Compound & Symmetry & System & Functional & E$_{form}$ [eV/atom] & measured \\
\hline
Fe1 P1 V6 & I4/mmm & - & DFT-r2SCAN & -0.30 & - \\
HgV2O6 & I41 & - & DFT-PBE & -1.87 & - \\
tetragonal CsAuCl$_{3}$ perovskite & - & - & DFT-r2SCAN & -1.27 & - \\
K2 Na2 S4 Ti1 & P$\bar{4}$ & - & DFT-r2SCAN & -1.47 & - \\
LaMgZn2 & Cmcm & - & DFT-r2SCAN & -0.30 & - \\
Ge4 Lu3 Rh4 & Immm & - & DFT-r2SCAN & -0.94 & - \\
barium chromate (BaCrO$_{4}$) & I4$_{1}$/a & - & DFT-PBE & -2.42 & BaCrO4 (Pnma): formation enthalpy -1446 kJ/mol (298 K) \\
Al1 Mo1 O4 & Cmmm & - & r2SCAN+U & -2.55 & - \\
Al1 I6 Sb1 & C2/m & - & r2SCAN+D4 & -0.56 & - \\
Br2 Cd1 Se1 Sn1 & Cmcm & - & r2SCAN+rVV10 & -0.81 & - \\
NaFe3O5 & C2/m & - & r2SCAN+rVV10 & -1.72 & - \\
Cl2 K1 Tl1 & P4/mmm & - & r2SCAN+rVV10 & -1.73 & - \\
Cl3 H3 I1 P1 & P$\bar{1}$ & - & r2SCAN+D4 & -0.37 & - \\
Cs2 F6 Hg1 Mg1 & Fm$\bar{3}$m & - & HSEsol & -2.74 & - \\
CeCuSn & P63mc & - & DFT-r2SCAN & -0.60 & - \\
Bi1 O8 P1 Pb4 & P$\bar{1}$ & - & HSE06+D3 & -1.51 & - \\
Pb2Fe2O5 & I4/mmm & - & r2SCAN+U & -1.45 & - \\
As4 Cs3 Sn1 Ta1 & C222 & - & DFT-r2SCAN & -0.54 & - \\
BaSrNi2O4 & C2/m & - & DFT-r2SCAN & -1.82 & - \\
Hf1 S1 Se1 & P3m1 & - & r2SCAN+rVV10 & -1.67 & - \\
Bi1 Na1 Sr1 & P$\bar{6}$2m & - & r2SCAN+rVV10 & -0.93 & - \\
Cr1 Cu1 Rb1 S3 & Cmcm & - & DFT-r2SCAN & -0.90 & - \\
Co3 Cs5 O8 & I$\bar{4}$ & - & r2SCAN+U & -1.31 & - \\
NiTeF6 & R-3 & - & r2SCAN+U & -2.16 & - \\
F12 Hg4 Rb3 & Im$\bar{3}$m & - & DFT-r2SCAN & -2.00 & - \\
iron oxyfluoride (FeOF) & I4$_{1}$md & - & DFT-r2SCAN & -2.06 & - \\
CsNaSr2Cl6 & Pmn21 & - & r2SCAN+rVV10 & -2.60 & - \\
K2 Se5 Tl8 & P1 & - & r2SCAN+rVV10 & -0.60 & - \\
Pt2CuCd & P4/mmm & no spin & DFT-r2SCAN & -0.28 & - \\
Br6 Na2 Zr1 & P$\bar{3}$1m & - & DFT-r2SCAN & -1.68 & - \\
Au1 F6 Na1 & R$\bar{3}$ & - & DFT-r2SCAN & -1.63 & - \\
bismuth sulfochloride (BiSCl) & Pnma & - & DFT-r2SCAN & -0.78 & formation enthalpy -207.5 kJ/mol (powder, 298 K, decomposition pressure measurements) \\